{"formula": "Ti₂CrSi₆", "sg": "C222, #21", "xc": "PBEsol", "mass density [g/cm3]": 4.467, "mean nearest-neighbour distance [Å]": 2.486, "lattice constant a [Å]": 4.588, "lattice constant b [Å]": 8.010, "c [Å]": 6.397, "mean bond length between the Ti site and its 10 nearest neighbours [Å]": 2.612}
{"formula": "CsMnH₃", "sg": "Pm3̄m, #221", "xc": "PBEsol", "mass density [g/cm3]": 4.561, "mean nearest-neighbour distance [Å]": 2.226, "lattice constant a [Å]": 4.111, "mean bond length between the Cs site and its 12 nearest neighbours [Å]": 2.907}
{"formula": "HfSiO4", "sg": "P21", "xc": "PBE", "mass density [g/cm3]": 3.515, "mean nearest-neighbour distance [Å]": 1.731, "lattice constant a [Å]": 7.992, "lattice constant b [Å]": 8.006, "c [Å]": 7.993, "angle between the a and c axes of the conventional cell [deg]": 90.46, "measured": "HfSiO4 (hafnon, zircon type, I41/amd): density = 7 g/cm³"}
{"formula": "cadmium dolomite (Cd₀.₅Mg₀.₅CO₃)", "xc": "PBEsol", "mass density [g/cm3]": 4.139, "mean nearest-neighbour distance [Å]": 1.474, "lattice constant a [Å]": 4.802, "c [Å]": 15.47, "mean bond length between the Cd site and its 6 nearest neighbours [Å]": 2.315, "measured": "a = 4.782, c = 15.697 Å (powder XRD)"}